ordered Ge₀.₅Si₀.₅O₂ (P-6m2) was studied in PBEsol, where its calculated band gap equals 4.5 eV. ordered PdGe₀.₅Si₀.₅ (Pmn2₁) was studied in r2SCAN, where its longest distance from Ge to its first shell of neighbours equals 2.867 Å. TiGeO4 (F-43m) (at 1.5 GPa) was studied in MACE-MPA-0+D3(BJ) (machine-learned potential) (remark: without LO-TO splitting), where its top optical phonon equals 970 cm⁻¹. Within PET-MAD-S 1.6 (machine-learned potential), ordered Sn₀.₄Ge₀.₆ (Cm) is found to have a volume of 28 Å³ per atom. Within PBE, ordered Hf₀.₅Zr₀.₅ (P-6m2) (remark: without LO-TO splitting) is found to have a top optical phonon of 126 cm⁻¹. CuAu-I ordered In₀.₅Ga₀.₅As was studied in SCAN, where its lowest optical phonon at the zone centre (negative if imaginary) equals 60.81 cm⁻¹. A freestanding sheet of WVS₂Te₂ (under an in-plane biaxial strain of +3%) was studied in PBEsol (remark: doubtful), where its work function equals 4.9 eV. Within r2SCAN, MgCd₃S₂Se₂ (Cm) (under biaxial strain of -1% in the (001) plane) is found to have a hole mass (harmonic mean over directions) of 0.353 m_e. BaAu₂ZrSe₄ (Imm2) was studied in r2SCAN, where its density of states within about 0.2 eV of the Fermi level equals 0.187 states/eV per atom. kesterite CZTS (+3% axial strain in the [100] direction) was studied in revPBE+D3(BJ), where its calculated smallest direct gap equals 0.343 eV. RhCo2Ni (P3m1) was studied in PBEsol (remark: doubtful: it includes the strain energy of another functional's geometry), where its energy of formation equals 0.1 eV per atom. barium iron niobate (Ba₂FeNbO₆) (P4/mmm) (+2% axial strain in the [100] direction) was studied in PBEsol (remark: not the ground state), where its net moment equals 0.4 μB per atom. MoWCr2N2 (P4mm) was studied in PET-OMat-S (machine-learned potential), where its bulk modulus equals 309 GPa. Cd2SSe (P3m1) was studied in r2SCAN, where its calculated band gap equals 1.3 eV. Within PET-MAD-S 1.6 (machine-learned potential), Ag₃Cu₃Bi₂ (Pmm2) (under biaxial strain of +1.5% in the (001) plane) is found to have an energy relative to the unstrained cell of 1.503 meV/atom and a mean in-plane stress, positive in tension of 0.767 GPa. InAgO (P4/mmm) was studied in PBEsol, where its energy of formation equals -0.3 eV per atom. Within SCAN, SrPbTi₂O₆ (P4/mmm) (remark: doubtful) is found to have a mean electron mass of 0.67 electron masses. Within PET-MAD-S 1.6 (machine-learned potential), lithium tantalate (LiTaO₃) (P2₁/c) (remark: without LO-TO splitting) is found to have a top optical phonon of 901 cm⁻¹. Y₄MgZnSe₈ (F-43m) (at 0.5 GPa) was studied in vdW-DF, where its mean electron mass equals 0.25 electron masses. Within GFN1-xTB (tight binding), Co₂Ni₃Si₁₀ (R-3m) (under biaxial strain of +1.6% in the (0001) plane) is found to have an energy relative to the unstrained cell of 4.051 meV/atom and a mean in-plane stress, positive in tension of 2.679 GPa. W2Si3C5 (I-4m2) (-3% biaxial strain in the (001) plane) was studied in r2SCAN, where its volume equals 11 Å³ per atom. Cs2SnI6 (Fm-3m) (+2% uniaxial strain along [001]) was studied in r2SCAN, where its volume equals 46 Å³ per atom. In the lab, unstrained Cs2SnI6 (Fm-3m) shows a volume of 43.67 Å³/atom (293 K, diffraction). Within PBE+D3(BJ), Li2PNbS6 (R3) is found to have a volume of 19 Å³ per atom. Within PBE, manganese sulfide (MnS) (P6₃/mmc) (-1.6% axial strain in the [11-20] direction) (remark: doubtful) is found to have a density of states within about 0.2 eV of the Fermi level of 0.101 states/eV per atom.